First-principles data

Calculations on NiB (nickel monoboride) (space group Pm-3m, cubic) with DFT-PBE (remark: without LO-TO splitting) yield a highest phonon wavenumber at q = 0 (without LO–TO splitting) of 311 cm^-1.
When ZrC (Fm-3m) is measured, the zone-centre TO phonon is 13 THz (zone-centre optical mode, TO and LO not distinguished). Calculations on rock-salt zirconium(IV) carbide (space group Fm-3m, cubic) with PW91 (remark: without LO-TO splitting) yield a highest phonon wavenumber at q = 0 (without LO–TO splitting) of 414 cm^-1.
Calculations on RbAu (rubidium auride) (space group Pm-3m, cubic) (+2.25% biaxial strain in the (001) plane, other dimensions held) with DFT-PBE (remark: without LO-TO splitting) yield a highest phonon wavenumber at q = 0 (without LO–TO splitting) of 54 cm^-1.
With SevenNet-0 (machine-learned potential), we obtain for BaNbMnP2 (space group I-4m2) (remark: without LO-TO splitting) a highest phonon wavenumber at q = 0 (without LO–TO splitting) of 332 cm^-1.
With PET-OMat-S (machine-learned potential), we obtain for CaP2Pd2 (space group I4/mmm, tetragonal) (+1% biaxial strain in the (001) plane) (remark: without LO-TO splitting) a highest phonon wavenumber at q = 0 (without LO–TO splitting) of 419 cm^-1.
Calculations on SnSi5C4Ge2 (space group Pmm2) with GFN1-xTB (tight binding) (remark: without LO-TO splitting) yield a highest phonon wavenumber at q = 0 (without LO–TO splitting) of 703 cm^-1.
Calculations on B2NP (space group R3m, rhombohedral) (-0.8% biaxial strain in the (11-20) plane) with DFT (LDA) (remark: without LO-TO splitting) yield a highest phonon wavenumber at q = 0 (without LO–TO splitting) of 1034 cm^-1.
Calculations on Hg2STe (space group P3m1, trigonal) with PET-OMat-S (machine-learned potential) (remark: without LO-TO splitting) yield a highest phonon wavenumber at q = 0 (without LO–TO splitting) of 218 cm^-1.
Calculations on As2In5N3 (space group I-4m2, tetragonal) with DFT-PBEsol (remark: without LO-TO splitting) yield a highest phonon wavenumber at q = 0 (without LO–TO splitting) of 465 cm^-1.
Calculations on Na3NbO8 (space group I-42m, tetragonal) with DFT-r2SCAN (remark: without LO-TO splitting) yield a highest phonon wavenumber at q = 0 (without LO–TO splitting) of 908 cm^-1.
With MACE-MPA-0 (machine-learned potential), we obtain for LaNaO6Ru2 (space group Amm2, orthorhombic) (remark: without LO-TO splitting) a highest phonon wavenumber at q = 0 (without LO–TO splitting) of 609 cm^-1.
With DFT-PBEsol, we obtain for Al5As5B2Sb2 (space group R3m, rhombohedral) (remark: without LO-TO splitting) a highest phonon wavenumber at q = 0 (without LO–TO splitting) of 597 cm^-1.
With MACE-MPA-0 (machine-learned potential), we obtain for Nb2O9Sn3Sr (space group P-3m1, trigonal) (remark: without LO-TO splitting) a highest phonon wavenumber at q = 0 (without LO–TO splitting) of 846 cm^-1.
With DFT (LDA), we obtain for Hg5S3Se2 (space group R3m, rhombohedral) (remark: without LO-TO splitting) a highest phonon wavenumber at q = 0 (without LO–TO splitting) of 281 cm^-1.
Calculations on AlFe2O9Ru3 (space group Cmmm, orthorhombic) with PET-OMat-S (machine-learned potential) (remark: not the ground state; without LO-TO splitting) yield a highest phonon wavenumber at q = 0 (without LO–TO splitting) of 1124 cm^-1.
With PET-OMAD-S (machine-learned potential), we obtain for Al2AsSb (space group R3m, rhombohedral) (remark: without LO-TO splitting) a highest phonon wavenumber at q = 0 (without LO–TO splitting) of 349 cm^-1.
With DFT-PBEsol, we obtain for Au2InNiSn2 (space group Immm, orthorhombic) (remark: without LO-TO splitting) a highest phonon wavenumber at q = 0 (without LO–TO splitting) of 184 cm^-1.
Calculations on PtTe2 (space group P-3m1) with r²SCAN+rVV10 (remark: without LO-TO splitting) yield a highest phonon wavenumber at q = 0 (without LO–TO splitting) of 170 cm^-1.
With GFN1-xTB (tight binding), we obtain for Se4WZr (space group P2/m, monoclinic) (remark: doubtful: it relaxed to a cell whose proportions differ from the given one's by over 8%; without LO-TO splitting) a highest phonon wavenumber at q = 0 (without LO–TO splitting) of 258 cm^-1.
Calculations on CdSSeZn (space group Pmm2, orthorhombic) (at 1 GPa) with DFT-PBEsol (remark: without LO-TO splitting) yield a highest phonon wavenumber at q = 0 (without LO–TO splitting) of 277 cm^-1.
Calculations on As2GaIn (space group P3m1, trigonal) (+1.5% biaxial strain in the (11-20) plane, other dimensions held) with DFT-PBEsol (remark: without LO-TO splitting) yield a highest phonon wavenumber at q = 0 (without LO–TO splitting) of 233 cm^-1.
Calculations on B12LaPb (space group P4/mmm, tetragonal) with MACE-MPA-0 (machine-learned potential) (remark: without LO-TO splitting) yield a highest phonon wavenumber at q = 0 (without LO–TO splitting) of 1191 cm^-1.
Calculations on Cs2F6LaNa (space group Fm-3m, cubic) with DFT-PBE (remark: without LO-TO splitting) yield a highest phonon wavenumber at q = 0 (without LO–TO splitting) of 435 cm^-1.
With PET-OMat-S (machine-learned potential), we obtain for Al2NiRu (space group P4/mmm, tetragonal) (+1.6% uniaxial strain along [001], other dimensions held) (remark: without LO-TO splitting) a highest phonon wavenumber at q = 0 (without LO–TO splitting) of 359 cm^-1.
Calculations on hcp hafnium metal (space group P63/mmc, hexagonal) with CHGNet 0.3.0 (machine-learned potential) (remark: without LO-TO splitting) yield a highest phonon wavenumber at q = 0 (without LO–TO splitting) of 93 cm^-1.
With SevenNet-l3i5 (machine-learned potential), we obtain for CaFe2O6Pb (space group P4/mmm, tetragonal) (remark: without LO-TO splitting) a highest phonon wavenumber at q = 0 (without LO–TO splitting) of 503 cm^-1.
Calculations on YSc (space group P-6m2) with DFT-PBE (remark: without LO-TO splitting) yield a highest phonon wavenumber at q = 0 (without LO–TO splitting) of 187 cm^-1.
Calculations on Mo4S5Se3 (space group P3m1, trigonal) (+1% biaxial strain in the (0001) plane) with PBE+D3(BJ) (remark: without LO-TO splitting) yield a highest phonon wavenumber at q = 0 (without LO–TO splitting) of 455 cm^-1.
With DFT-PBE, we obtain for LaLuO3 (lanthanum lutetium oxide) (space group P3m1, trigonal) (+0.8% uniaxial strain along [0001]) (remark: without LO-TO splitting) a highest phonon wavenumber at q = 0 (without LO–TO splitting) of 509 cm^-1.
Calculations on NbSi2Zr (space group Pmmm, orthorhombic) with PET-OMAD-S (machine-learned potential) (remark: without LO-TO splitting) yield a highest phonon wavenumber at q = 0 (without LO–TO splitting) of 398 cm^-1.
When AlN (F-43m) is measured, the highest zone-centre phonon is 646 cm⁻¹ (film, infrared spectroscopic ellipsometry). With DFT-PBEsol, we obtain for AlN (aluminium nitride) (+1% biaxial strain in the (0001) plane) (remark: without LO-TO splitting) a highest phonon wavenumber at q = 0 (without LO–TO splitting) of 707 cm^-1.
Calculations on C5Hf2Ta3 (space group C2/m, monoclinic) with SevenNet-0 (machine-learned potential) (remark: without LO-TO splitting) yield a highest phonon wavenumber at q = 0 (without LO–TO splitting) of 585 cm^-1.